Q: What does DFT (PBEsol) give for Cd1 Mg1 S2 (R3m)?
A: The unit cell dimension a is 4.065 Å, the c-axis lattice parameter is 19.82 Å, the density ρ is 3.527 g/cm3, the average nearest-neighbor distance is 2.465 Å, the shortest Cd–neighbor distance in the first coordination shell is 2.514 Å and the maximum first-shell bond length around cadmium is 2.524 Å.

Task: estimate the DFT-LDA result for Ga4Sb3Bi (P-43m).
Answer: DOS within ~0.2 eV of EF 0.024 states/eV per atom

Task: estimate the rev-vdW-DF2 result for Ge1 Mg1 O4 Sn2 (Cm).
Answer: volume per atom 17 A^3/atom

Q: What does GFN1-xTB (tight binding) give for Mo2 S3 Se1 (P3m1) (remark: doubtful: it relaxed to a cell whose proportions differ from the given one's by over 8%)?
A: The calculated minimum direct energy gap is 0.937 eV.

Q: What does DFT (PBEsol) give for Pb6 S5 Se1 (C2/m) (biaxially strained by +3% in the (001) plane)?
A: The volume per atom is 27 A^3/atom.

Task: estimate the DFT (PBEsol) result for Al4 I1 K1 O6 (P6/mmm).
Answer: density ρ 2.539 g/cm3, average nearest-neighbor distance 1.999 Å, unit cell dimension a 5.755 Å, c-axis lattice parameter 8.436 Å and average nearest-neighbor distance at the 3-coordinate Al site 1.681 Å

Task: estimate the MACE-MPA-0 (machine-learned potential) result for Ba3HfZr2O9 (P4/mmm).
Answer: softest optical mode frequency at q = 0 (negative if unstable) 65.01 1/cm

Q: What does SevenNet-0 (machine-learned potential) give for Al1 In1 O3 (R3m)?
A: The E_f is -2.3 eV per atom.

Task: estimate the DFT (PBE) result for potassium trisulfide (K2S3) (Cmc21).
Answer: hole effective mass (harmonic mean over directions) 2.240 m_e

Task: estimate the DFT (PBEsol) result for a sheet of Cu2MnBr6 (on the lattice of Cu2ReBr6).
Answer: electron affinity (EA) 5.7 eV

Q: What does r2SCAN meta-GGA give for C1 Mn3 Sn1 (Pm-3m)?
A: The DOS within ~0.2 eV of EF is 0.578 states/eV per atom, the DOS spin polarization near EF is -16.12 % and the highest spin moment of any atom is 3.600 μB.
Experimentally, it has an ordered moment of 2.4 μB (cubic antiperovskite, powder, for Mn, neutron diffraction).

Task: estimate the r2SCAN meta-GGA result for Cr1 Ga4 Na1 O8 (Pmna).
Answer: highest spin moment of any atom 2.880 μB